| Formula | Symmetry | Theory | Remark | Formation energy from the elements [eV per atom] | experimental value |
|---|---|---|---|---|---|
| tetragonal ordered Rb0.5K0.5MgF3 | P4/mmm, #123 | PET-MAD-S 1.6 (machine-learned potential) | - | -3.59 | - |
| LiNd2AgP4 | P-4m2 | PET-OMat-S (machine-learned potential) | - | -0.89 | - |
| WVCN | P2/m | DFT-PBE | doubtful: it includes the strain energy of another functional's geometry | -0.42 | - |
| RuNi3Ge4 | Pm | SevenNet-0 (machine-learned potential) | doubtful: it relaxed to a cell whose proportions differ from the given one's by over 8% | -0.32 | - |
| tetragonal Ni2NBr | P-4m2, #115 | revTPSS | doubtful: it includes the strain energy of another functional's geometry | 0.39 | - |
| monoclinic Si8C7Ge | Pm, #6 | PBE+D3(BJ) | doubtful: it includes the strain energy of another functional's geometry | -0.01 | - |
| TlGaPAs | Pmm2 | DFT-PBEsol | - | -0.05 | - |
| hexagonal TaMoTe4 | P-6m2, #187 | optB88-vdW | - | -0.28 | - |
| trigonal SrGeCO | P3m1, #156 | DFT-PBEsol | - | -0.77 | - |
| HfSiO4 | P-421m | SevenNet-0 (machine-learned potential) | - | -2.97 | HfSiO4 (I41/amd): formation enthalpy = -2050 kJ/mol (powder, 298 K, drop solution calorimetry) |
| InGaPSb | P3m1 | RPBE | - | -0.08 | - |
| monoclinic ordered YTa0.5Nb0.5O4 | C2, #5 | RPBE | doubtful: it includes the strain energy of another functional's geometry | -3.05 | - |
| tetragonal AlScLu2O6 | I4/m, #87 | DFT-PBEsol | - | -3.35 | - |
| trigonal ZnPtGe2 | P-3m1, #164 | PET-OMAD-S (machine-learned potential) | - | -0.22 | - |
| MgTa2O6 | P-421m | DFT-PBEsol | - | -2.94 | - |
| monoclinic ordered TlSn0.5Ge0.5Cl3 | Pm, #6 | DFT-PBEsol | - | -0.97 | - |